Computed values

Crystal & Symmetry & System & Theory & Index of refraction n at a wavelength of 589 nm accounting for electron-hole attraction & experiment \\
\hline
SrClBr & R$\bar{3}$m, No. 166 & biaxial ε$_{∥}$ = -1%, (11$\bar{2}$0) plane & HSE06+BSE & 1.918 & - \\
ZrO$_{2}$ & P4$_{2}$/nmc, No. 137 & - & HSE06+BSE & 2.362 & ZrO2 (tetragonal, P42/nmc): refractive index = 2.05 (film, visible region, approximate) \\
AlB$_{2}$N$_{3}$ & P$\bar{4}$m2, No. 115 & under biaxial strain of +1.5% in the (001) plane, other dimensions fixed & HSE06+BSE & 2.200 & - \\
GaAl$_{4}$N$_{5}$ & Immm, No. 71 & biaxial ε$_{∥}$ = -3.6%, (001) plane & HSE06+BSE & 2.301 & - \\
ScYGe$_{2}$O$_{7}$ & C2, No. 5 & - & HSE06+BSE & 1.939 & - \\
GaKSe$_{2}$ & I4/mcm, No. 140 & - & HSE06+BSE & 2.565 & - \\
Mg$_{2}$SeTe & I$\bar{4}$2d, No. 122 & biaxial ε$_{∥}$ = -2.4%, (001) plane & HSE06+BSE & 2.565 & - \\
GeSiO$_{4}$ & Cmmm, No. 65 & at a pressure of 9 GPa & HSE06+BSE & 1.908 & - \\
Ca2MgS3 & P-3m1 & - & HSE06+BSE & 2.415 & - \\
Al$_{2}$GaN$_{3}$ & P6$_{3}$mc, No. 186 & biaxial ε$_{∥}$ = +0.5%, (0001) plane & HSE06+BSE & 2.273 & Al2GaN3 (alloy, P63mc): refractive index = 2.211 (film, along c, prism coupling at 632.8 nm) \\
Ta$_{2}$PbO$_{6}$ & P4/mmm, No. 123 & +0.75% [001] uniaxial strain & HSE06+BSE & 2.502 & - \\
CN & Pnnm, No. 58 & biaxial ε$_{∥}$ = +0.5%, (010) plane & HSE06+BSE & 2.298 & CN (Pbca): refractive index = 1.462 (film, at 670 nm, 100 K, two-laser interferometry) \\
spinel Ga$_{2}$ZnO$_{4}$ & - & -1.5% [111] uniaxial strain & HSE06+BSE & 2.017 & unstrained Ga2ZnO4 (spinel, Fd-3m): refractive index = 1.936 (single crystal, at 800 nm, ellipsometry) \\
Ca$_{2}$SrO$_{3}$ & P$\bar{3}$m1, No. 164 & at a pressure of 6 GPa & HSE06+BSE & 2.029 & - \\
Al$_{2}$InScN$_{4}$ & Cm, No. 8 & - & HSE06+BSE & 2.641 & - \\
InNaLi$_{2}$I$_{4}$ & P2/m, No. 10 & - & HSE06+BSE & 2.543 & - \\